DFT results

Crystal & Symmetry & Case & Method & Atomic volume [A^3/atom] & experimental value \\
\hline
L12 Pt3In & Pm-3m & - & AM05 & 15.8 & volume = 15.86 Å³/atom (diffraction) \\
27R-SiC & R3m & -3% uniaxial strain along [1-100] & HSE06 & 10.1 & unstrained SiC (27-layer polytype, R3m): volume = 10.34 Å³/atom (diffraction) \\
Na3Ba2CaP2Sb & Amm2 & - & AM05 & 28.0 & - \\
CsLaO₂ & P6₃/mmc, No. 194 & - & PBEsol & 20.5 & - \\
SrNiSi & P4/nmm & - & BEEF-vdW & 23.7 & - \\
GaAl₂P₂As & P3m1, No. 156 & under biaxial strain of +2.25% in the (0001) plane & CHGNet 0.3.0 (machine-learned potential) & 22.0 & - \\
MoCr₇ & I4/mmm, No. 139 & - & MACE-MPA-0 (machine-learned potential) & 12.4 & - \\
Y₂CuO₂ & I4/mmm, No. 139 & - & r2SCAN & 17.6 & - \\
CoNiW₂P₄ & P3̄m1, No. 164 & - & HISS+SOC & 12.9 & - \\
In₂YSi₂ & I4/mmm, No. 139 & - & PBEsol & 22.0 & - \\
Sc3RuPt2 & C2/m & - & PBEsol & 16.7 & - \\
BaAs & P6̄m2, No. 187 & - & LDA & 34.0 & - \\
Hf2Ti2N3 & I4/mmm & - & MACE-MPA-0 (machine-learned potential) & 12.2 & - \\
ordered Cs₀.₂₅Rb₀.₇₅HSe & P1, No. 1 & -2% [100] uniaxial strain & r2SCAN & 30.3 & - \\
NbIrCo2 & P4/mmm & +0.8% biaxial strain in the (110) plane & N12 & 12.9 & - \\
Rb₂Li₂SiO₄ & C2/m, No. 12 & - & MACE-MPA-0 (machine-learned potential) & 12.5 & - \\